Computed values

Mg2SeTe (P4/mmm) | HSEsol | calculated smallest valence-to-conduction band gap at the same k-point: 1.616 eV
Na2ScO6Br (R-3) | SOGGA | Debye temperature from elastic constants: 634.2 K
Y2WMo (P4mm) | DFT-HSE06 | density of states within about 0.2 eV of the Fermi energy: 0.701 states/eV per atom | average vF: 3.939 10⁵ m/s
TiIrGe (P-6m2), uniaxial strain ε = -0.75% along [0001] | DFT-PBEsol | lowest zone-center optical phonon frequency (negative if imaginary): 109.1 cm-1
ZrIrAs (F-43m), in the TiIrAs lattice | HSE12s | calculated band gap: 2.32 eV
CuAl2O4 spinel | MACE-MPA-0 (machine-learned potential) | formation energy: -2.41 eV/atom; vs observed: formation enthalpy -1824 kJ/mol (powder, DSC of the reaction with CO)
Ta2W3V4 (P-3m1) | MACE-MPA-0 (machine-learned potential) (remark: without LO-TO splitting) | top zone-centre optical mode: 248 cm-1
WRe2S2Se4 (Cm) | DFT-r2SCAN (remark: doubtful: the gap is so narrow that the bands may be inverted) | harmonic average of the effective mass of holes over crystal directions: 1.455 m0
CsKBrI (R3m), uniaxial strain ε = +2% along [0001] | SCAN+rVV10 | energy difference ΔE with respect to the unstrained lattice: 0.573 meV atom⁻¹ | uniaxial stress σ (positive in tension): 0.217 GPa
Hf2AgCu (P4/mmm) | WC | formation energy: -0.04 eV/atom
LuAs2O4Cl (P4/mmm) | r²SCAN+D3(BJ)-ATM | harmonic average of the effective mass of holes over crystal directions: 1.047 m0
TaIrRhZn (I-4m2) | DFT (LDA) | formation energy: -0.58 eV/atom